Simulation summary

Formula, Symmetry, observed, Theory, Volume [Å³ per atom]
two-layer pseudowollastonite (calcium metasilicate), -, volume = 13.27 Å³/atom (diffraction), r²SCAN, 13.2
PdAsS, P213, volume = 17.56 Å³/atom (diffraction), r²SCAN, 17.9